Computed values

Mn3In2Al4Te7Se5 (space group Pmm2, No. 25) | r2SCAN+rVV10 | maximum local magnetic moment 4.29 Bohr magnetons | magnetization 0.00 T | E(lowest non-FM order) − E(FM) -93.7 meV per magnetic atom
LiMnAs (space group P4/nmm, No. 129) | r2SCANh | maximum local magnetic moment 4.07 Bohr magnetons | magnetization 0.00 T [observed: ordered moment 3.72 μB (for Mn, at 1.6 K, by neutron diffraction, on a powder)]
Mn2ZnC (space group R-3m, No. 166) | r2SCAN (remark: the magnetic order is undecided) | maximum local magnetic moment 2.46 Bohr magnetons | magnetization 1.28 T | magnitude of the spin polarisation P at the Fermi energy 38 % | E(lowest non-FM order) − E(FM) 2 meV per magnetic atom
Ba3FeWN5 (space group Pnnm) | r2SCAN | maximum local magnetic moment 3.05 Bohr magnetons | magnetization 0.00 T | E(lowest non-FM order) − E(FM) -356 meV per magnetic atom
Mg2HfV (space group I4/mmm, No. 139) | r2SCAN | maximum local magnetic moment 2.26 Bohr magnetons | magnetization 0.00 T | magnitude of the spin polarisation P at the Fermi energy 0.00 % | E(lowest non-FM order) − E(FM) -214 meV per magnetic atom
U4Co4GaAl (space group P4/m, No. 83) | r2SCAN | maximum local magnetic moment 1.61 Bohr magnetons
MnSb2Se5 (space group P21/c, No. 14) | r2SCAN+rVV10 (remark: the magnetic order is undecided) | maximum local magnetic moment 3.69 Bohr magnetons | magnetization 0.19 T | magnitude of the spin polarisation P at the Fermi energy 41 % | E(lowest non-FM order) − E(FM) 2 meV per magnetic atom
CuIrO3 (space group Fd-3m, No. 227) | r2SCAN | maximum local magnetic moment 0.58 Bohr magnetons | magnetization 0.41 T | magnitude of the spin polarisation P at the Fermi energy 95 % | E(lowest non-FM order) − E(FM) 11 meV per magnetic atom